Benchmark for Na2B2O4(OH)4·6H2O (P-1)

Volume. Measurements give 8.69 Å³/atom (diffraction). Calculations give 8.349 Å³/atom with PBE+D3(BJ), 8.17 Å³/atom with r2SCAN+rVV10 and 8.653 Å³/atom with MACE-MPA-0+D3(BJ) (machine-learned potential).